Formula & Space group & Case & Method & Remark & Result & experimental value \\
\hline
NaTlIn$_{2}$C$_{2}$ & P$\bar{6}$m2, No. 187 & - & WC & - & DOS within ~0.4 eV of E$_{F}$ 0.235 states/eV per atom & - \\
hexagonal FeTe & - & - & GGA-PBEsol & - & DOS within ~0.4 eV of E$_{F}$ 0.904 states/eV per atom; spin polarisation of the electronic states near the Fermi level -20.47 %; highest spin moment of any atom 1.540 μ_B & FeTe (P4/nmm): ordered moment = 2.3 μB (for Fe, approximate) \\
SbIn$_{2}$Bi$_{3}$ & P$\bar{6}$m2, No. 187 & Si-for-In substitution, 1 of 8 replaced & GGA-PBE & - & DOS within ~0.4 eV of E$_{F}$ 0.574 states/eV per atom & - \\
TaFe & Pm$\bar{3}$m, No. 221 & - & GGA-PBEsol & - & DOS within ~0.4 eV of E$_{F}$ 0.826 states/eV per atom; spin polarisation of the electronic states near the Fermi level 56.40 %; shear modulus (VRH average) 73.69 GPa; Hill-averaged Young's modulus 200.7 GPa; highest spin moment of any atom 1.060 μ_B; alloy formation energy referenced to the Im$\bar{3}$m phases of tantalum and iron -188.0 meV/atom & Ta0.5Fe0.5 (alloy, R-3m): Young's modulus = 271 GPa (nanoindentation) \\
TiRu$_{2}$Al & P4/mmm, No. 123 & neutral Ru monovacancy, 32-atom supercell & r²SCAN & doubtful & DOS within ~0.4 eV of E$_{F}$ 0.493 states/eV per atom & - \\
A15 Cr$_{3}$Pt & - & - & AM05 & - & DOS within ~0.4 eV of E$_{F}$ 1.333 states/eV per atom & - \\
ordered Sn$_{0.5}$Ge$_{0.5}$ & P6$_{3}$mc, No. 186 & P-for-Ge substitution, 1 of 18 replaced & GGA-PBEsol & doubtful & DOS within ~0.4 eV of E$_{F}$ 0.148 states/eV per atom & - \\
V$_{3}$CrO$_{8}$ & Cmmm, No. 65 & Sc-for-vanadium substitution (site 2 of 2), 1 of 6 replaced & r²SCAN & - & DOS within ~0.4 eV of E$_{F}$ 0.214 states/eV per atom; spin polarisation of the electronic states near the Fermi level 95.31 %; total magnetic moment per cell 8 μ_B; highest spin moment of any atom 2.053 μ_B & - \\
PdSbTe & P2$_{1}$3, No. 198 & - & GGA-PBE & - & DOS within ~0.4 eV of E$_{F}$ 0.444 states/eV per atom & - \\
TiTaO$_{4}$ & I4$_{1}$md, No. 109 & Mn-for-Ti substitution, x_Mn = 16.7% & GGA-PBE & - & DOS within ~0.4 eV of E$_{F}$ 0.349 states/eV per atom; spin polarisation of the electronic states near the Fermi level 60.27 %; total magnetic moment per cell 8.97 μ_B; highest spin moment of any atom 3.934 μ_B & - \\
NbMoSSe$_{3}$ & P3m1, No. 156 & In-for-Mo substitution (next to 6 Se), 1 of 6 replaced & rev-vdW-DF2 & - & DOS within ~0.4 eV of E$_{F}$ 0.562 states/eV per atom & - \\
HfZrTiN3 & P3m1 & C substituting for N (next to 3 Hf and 3 Zr), 1 in 12 & rSCAN & - & DOS within ~0.4 eV of E$_{F}$ 0.338 states/eV per atom & - \\
CdSn$_{5}$O$_{6}$ & Pm, No. 6 & N-for-O substitution (site 3 of 6), x_N = 8.33% & PBE+D3(BJ) & - & DOS within ~0.4 eV of E$_{F}$ 0.129 states/eV per atom & - \\
CuIrAl & Pmmm, No. 47 & Ni-for-Cu substitution, 1 of 8 replaced & GGA-PBEsol & - & DOS within ~0.4 eV of E$_{F}$ 0.464 states/eV per atom & - \\
CsO$_{2}$ & I4/mmm, No. 139 & neutral O monovacancy, (001)-oriented, in-plane biaxial strain of -2%, supercell size 24 atoms & GGA-PBEsol & - & DOS within ~0.4 eV of E$_{F}$ 1.678 states/eV per atom & - \\
CuAl$_{3}$ & P$\bar{3}$m1, No. 164 & neutral Cu monovacancy, 36-atom supercell & GGA-PBEsol & - & DOS within ~0.4 eV of E$_{F}$ 0.350 states/eV per atom & - \\
Mo$_{3}$CrN$_{4}$ & P$\bar{3}$m1, No. 164 & - & PBEsol+U & - & DOS within ~0.4 eV of E$_{F}$ 0.411 states/eV per atom & - \\
Ag$_{3}$In & P$\bar{3}$m1, No. 164 & neutral Ag monovacancy (next to 12 Ag), 36-atom supercell & GGA-PBEsol & - & DOS within ~0.4 eV of E$_{F}$ 0.283 states/eV per atom & - \\
YNi$_{2}$Si$_{2}$ & I4/mmm, No. 139 & Al-for-Si substitution, 1 of 10 replaced & MS2 & - & DOS within ~0.4 eV of E$_{F}$ 0.607 states/eV per atom & - \\
CrAs & Pnma, No. 62 & - & GGA-PBE & - & DOS within ~0.4 eV of E$_{F}$ 0.584 states/eV per atom; spin polarisation of the electronic states near the Fermi level 6.62 %; highest spin moment of any atom 2.341 μ_B & ordered moment = 1.7 μB (MnP type, for Cr) \\
ZrMoTe4 & P21/m & - & GGA-PBEsol & - & DOS within ~0.4 eV of E$_{F}$ 0.457 states/eV per atom & - \\
NbRu$_{2}$Al & Fm$\bar{3}$m, No. 225 & Ti-for-Nb substitution, 1 of 8 replaced & LDA & doubtful & DOS within ~0.4 eV of E$_{F}$ 0.191 states/eV per atom & - \\
MoRu$_{2}$Al & Fm$\bar{3}$m, No. 225 & Si-for-Al substitution, 1 of 8 replaced & r²SCAN & - & DOS within ~0.4 eV of E$_{F}$ 0.748 states/eV per atom & - \\
PdTaNbS6 & Cm & neutral Nb interstitial, 27-atom cell & PBE+D3(BJ) & - & DOS within ~0.4 eV of E$_{F}$ 0.311 states/eV per atom & - \\
Cu$_{3}$Sn & P6$_{3}$/mmc, No. 194 & In-for-Sn substitution, 1 of 6 replaced & r²SCAN+SOC & - & DOS within ~0.4 eV of E$_{F}$ 0.262 states/eV per atom & - \\
Cr$_{3}$NiSb$_{4}$ & P$\bar{3}$m1, No. 164 & As-for-Sb substitution (next to 6 Cr), x_As = 6.25% & r²SCAN+rVV10 & - & DOS within ~0.4 eV of E$_{F}$ 0.460 states/eV per atom; spin polarisation of the electronic states near the Fermi level 15.55 %; total magnetic moment per cell 39.98 μ_B; highest spin moment of any atom 3.380 μ_B & - \\
Ni6GaSn & P-6m2 & neutral Ni vacancy (site 1 of 2), 24-atom cell & GGA-PBE & - & DOS within ~0.4 eV of E$_{F}$ 0.881 states/eV per atom & - \\
TaWS$_{3}$Te & P3m1, No. 156 & - & PBE+D3(BJ) & - & DOS within ~0.4 eV of E$_{F}$ 0.393 states/eV per atom; shear modulus (VRH average) 36.62 GPa; Hill-averaged Young's modulus 91.44 GPa; elastic modulus C$_{11}$ 200.1 GPa; elastic modulus C$_{12}$ 46.21 GPa; elastic modulus C$_{13}$ 11.29 GPa & - \\
Ti$_{2}$NbN$_{3}$ & Pmmm, No. 47 & C-for-N substitution (site 3 of 4), x_C = 16.7% & GGA-PBEsol & - & DOS within ~0.4 eV of E$_{F}$ 0.406 states/eV per atom & - \\
TiMoS2Te2 & P3m1 & Cl substituting for S (next to 3 Mo), 1 in 8 & r²SCAN+D3(BJ) & - & DOS within ~0.4 eV of E$_{F}$ 0.506 states/eV per atom & - \\
TiS2 & P-3m1 & neutral Ti vacancy, 27-atom cell & LDA & - & DOS within ~0.4 eV of E$_{F}$ 0.368 states/eV per atom & - \\
SnSi$_{4}$C$_{2}$Ge$_{3}$ & Cm, No. 8 & Bi-for-Ge substitution (site 3 of 3), 1 of 9 replaced & r²SCAN & - & DOS within ~0.4 eV of E$_{F}$ 0.087 states/eV per atom & - \\